We ran HSEsol on HfZrTi2S8 in P3m1 (+4.5% biaxial strain in the (0001) plane, other dimensions held) and found that its computed smallest direct gap is 0.890 eV.
We ran rSCAN on ordered InP0.5As0.5 in R3m, no. 160 and found that its computed smallest direct gap is 0.462 eV.
When W3MoSe6Te2 in Pmm2, no. 25 (strained +1.8% in shear between [010] and [001]) is calculated with PBE0, the computed smallest direct gap is 2.119 eV.
We ran HSE06@PBE on InGaAlP3 in P3m1, no. 156 and found that its computed smallest direct gap is 1.779 eV.
We ran HSE06@PBE on β-Zr2N2S (strained +1.5% in shear between [1-100] and [11-20]) and found that its computed smallest direct gap is 2.799 eV.
When o-hafnia in Pca21, no. 29 (pressure: 2.5 GPa) is calculated with r2SCAN meta-GGA, the computed smallest direct gap is 5.185 eV. Experiment gives HfO2 (phase not stated) at ambient pressure a smallest direct gap of 5.9 eV.
When ordered CaS0.5Se0.5 in P-6m2, no. 187 is calculated with DFT (PBEsol), the computed smallest direct gap is 2.713 eV.
When In2GaAlO6 in P-6m2, no. 187 is calculated with DFT (PBE), the computed smallest direct gap is 2.195 eV.
When PbB2SnO6 in R-3, no. 148 is calculated with PW91, the computed smallest direct gap is 3.687 eV.
When ordered Sc0.5Al0.5N in R-3m, no. 166 is calculated with DFT-LDA, the computed smallest direct gap is 1.423 eV.
When NaLiV2O6 in C2/c (+1% biaxial strain in the (001) plane) is calculated with DFT (PBE), the computed smallest direct gap is 3.175 eV.
We ran HSE06 hybrid DFT on SnSSe in Cm, no. 8 and found that its computed smallest direct gap is 1.530 eV.
When beta-germanium nitride in P63/m, no. 176 ((0001) in-plane biaxial strain of +0.5%) is calculated with DFT (PBE), the computed smallest direct gap is 1.635 eV.
We ran DFT (PBEsol) on Sc2AlN3 in P-3m1, no. 164 (+2.4% axial strain along [0001] at fixed cross-section) and found that its computed smallest direct gap is 1.737 eV.
We ran DFT (PBEsol) on Sr2Ca2As2O in Cmm2, no. 35 (+2% (100) biaxial strain, out-of-plane dimension fixed) and found that its computed smallest direct gap is 1.295 eV.
When hafnium germanate in Cmmm, no. 65 is calculated with GW (G₀W₀@PBEsol), the computed smallest direct gap is 3.189 eV.
When B2NP in P3m1, no. 156 ((11-20) in-plane biaxial strain of +2%) is calculated with HSE06@PBE, the computed smallest direct gap is 1.442 eV.
When ordered Ga0.5Al0.5Sb in P3m1, no. 156 is calculated with PBE+D3+SOC (remark: doubtful: the gap is so narrow that the bands may be crossed or inverted), the computed smallest direct gap is 0.028 eV.
We ran PBE0 on ordered Mg0.2Zn0.8S in R3m, no. 160 (-1.2% uniaxial deformation along [11-20]) and found that its computed smallest direct gap is 4.126 eV.
When InGaScAlO6 in Cm, no. 8 (pressure: 5 GPa) is calculated with HSE06 hybrid DFT, the computed smallest direct gap is 4.648 eV.
We ran HSE06@PBE on post-perovskite magnesium metagermanate and found that its computed smallest direct gap is 4.518 eV. In the lab, MgGeO3 (Pbca) shows an optical gap of 5.68 eV (polycrystal, 295 K, diffuse reflectance).
We ran HSE06 hybrid DFT on chalcopyrite copper gallium diselenide and found that its computed smallest direct gap is 1.117 eV. Measurements on CuGaSe2 (I-42d) find a band gap of 1.68 eV (chalcopyrite).
When hexagonal Na3Sb in P63/mmc is calculated with HSE06 hybrid DFT, the computed smallest direct gap is 1.027 eV. In experiments on it, the band gap is 1.1 eV (hexagonal, n-type photocathode).
We ran HSE06@PBE on rhombohedral AgBiSe2 in R-3m (+2.4% biaxial strain in the (11-20) plane) and found that its computed smallest direct gap is 1.278 eV.
When GeSi5N8 in I-4 (+1.5% biaxial strain in the (001) plane) is calculated with DFT (PBE), the computed smallest direct gap is 3.571 eV.
When GeTi2O6 in C2 (on the lattice of HfTi2O6) is calculated with DFT (PBE), the computed smallest direct gap is 3.182 eV.
When M'-YTaO4 in P2/c (-1% biaxial strain in the (100) plane) is calculated with DFT (PBEsol), the computed smallest direct gap is 4.377 eV. Experimentally, unstrained YTaO4 (C2/c) has a band gap of 5.0 eV (transmittance).
We ran GW (G₀W₀@PBE) on ordered Si0.5Ge0.5 in P3m1, no. 156 (-1% uniaxial deformation along [0001]) and found that its computed smallest direct gap is 1.308 eV.
We ran DFT-LDA on strontium lanthanum gallate in I4mm, no. 107 (+2% uniaxial deformation along [110]) and found that its computed smallest direct gap is 3.426 eV.
We ran GW (G₀W₀@PBE) on Na3Cl2F in I4/mmm, no. 139 (keeping the Ag3Cl2F lattice) and found that its computed smallest direct gap is 8.288 eV.
We ran r2SCAN meta-GGA on boron subphosphide in R-3m, no. 166 (pressure: 1.5 GPa) and found that its computed smallest direct gap is 2.752 eV.
We ran GW (G₀W₀@PBEsol) on In2ScAlN4 in Cm, no. 8 (+2% uniaxial deformation along [100]) and found that its computed smallest direct gap is 2.133 eV.